DFT results

tetragonal Zr2Co2GeSb (space group #122) | SOGGA11 | electronic density of states near the Fermi level (within about 0.4 eV): 1.193 states/eV per atom
monoclinic PbN3Br (space group #11) | MS1 | threshold energy for strong absorption (10 per micrometer): 3.306 eV | power reflection coefficient at 589 nm: 19.71 % | refractive index at 589 nm: 2.597 | extinction coefficient κ (λ = 589 nm): 0.000 | refractive index at 193 nm: 1.453 | extinction coefficient κ (λ = 193 nm): 1.587
Ti3NbRu3Co (space group P4mm) | BLYP (remark: doubtful: the run may have ended in a false, metastable or unconverged electronic or spin state) | maximum site-projected spin moment: 0.000 Bohr magnetons
monoclinic Cs2SnBrCl3I2 (space group #8) | DFT (r2SCAN) | atomic volume: 38.1 Å³/atom
orthorhombic Hf2Ti2PdCu (space group #65) | DFT (r2SCAN) | maximum first-shell Cu–neighbour separation r_max: 3.056 Å
orthorhombic ordered Ge0.5Si3.5C (space group #44) | hybrid DFT (HSE06) | atomic volume: 15.7 Å³/atom
tetragonal CsMgP (space group #129) | DFT (PBEsol) | atomic volume: 28.2 Å³/atom
Cu2Ge (space group Fm-3m) | DFT (r2SCAN) | atomic volume: 14.8 Å³/atom
SnZnGe2O6 (space group R3) | r²SCAN+rVV10 | calculated E_g (direct): 2.977 eV
trigonal Co3Pt4Cu5 (space group #156), fixed Co3Ag4Cu5 cell | hybrid DFT (HSE06) (remark: doubtful: the cell isn't fully relaxed) | magnetization M: 0.60 μ_B/atom
tetragonal Ti4VAl3 (space group #139) | DFT (r2SCAN) | Hill shear modulus: 55.45 GPa | isotropic Young's modulus in the Voigt–Reuss–Hill (VRH) scheme: 145.6 GPa | elastic constant C11: 239.5 GPa | elastic constant C12: 32.10 GPa | elastic constant C13: 119.4 GPa | elastic constant C33: 146.9 GPa
Ta3Ru (space group P4/mmm), +1.5% biaxial strain in the (001) plane | hybrid DFT (HSE06) | calculated band-gap energy: 0.00 eV
hexagonal CoAl6Ge2 (space group #174) | LAK | electronic density of states near the Fermi level (within about 0.4 eV): 0.306 states/eV per atom
Zr3S2Te2Se2 (space group P1), P1 order with 67% unlike pairs | r²SCAN+D3(BJ) | atomic volume: 27.0 Å³/atom
orthorhombic Ca2Bi2S7 (space group #74), fixed Sr2Bi2S7 cell | GAM (remark: doubtful) | electronic density of states near the Fermi level (within about 0.4 eV): 0.287 states/eV per atom
monoclinic Cd3SbI3 (space group #6) | DFT (r2SCAN) | atomic volume: 41.6 Å³/atom
orthorhombic Cu2GeS3 (space group #44) | hybrid DFT (HSE06) (remark: doubtful) | calculated band-gap energy: 0.70 eV; vs experiment: Cu2GeS3 (Cc): band gap = 1.59 eV (exciton photoluminescence)
rhombohedral CuScSeTe (space group #160), under uniaxial strain of -3% in the [11-20] direction | SCAN (remark: doubtful: the gap is so narrow that the bands may be crossed or inverted) | calculated band-gap energy: 0.03 eV
orthorhombic CsCaI3 (space group #63) | MACE-MPA-0 (machine-learned potential) (remark: without LO-TO splitting) | highest-frequency Γ mode without LO–TO splitting: 182 cm-1
YMn2C2 (space group I4/mmm), spins ferromagnetic | DFT (LDA) (remark: doubtful: it includes the strain energy of another functional's geometry) | formation energy: -0.31 eV per atom
orthorhombic FeCu2 (space group #69), (001) in-plane biaxial strain of +1.5%, no out-of-plane cell relaxation | MACE-MPA-0 (machine-learned potential) (remark: not the ground state) | E_strain: 4.662 meV/atom | average in-plane stress (tensile positive): 3.972 GPa
orthorhombic MnFe3PtNi3 (space group #44), +0.5% isotropic strain within the (001) plane | DFT (r2SCAN) | atomic volume: 12.3 Å³/atom
hexagonal MnGa2Al6 (space group #190) | hybrid DFT (HSE06) (remark: doubtful: it includes the strain energy of another functional's geometry) | formation energy: 0.20 eV per atom
monoclinic CuCoP2O7 (space group #5), under an applied pressure of 8 GPa | LDA+U | maximum site-projected spin moment: 2.719 Bohr magnetons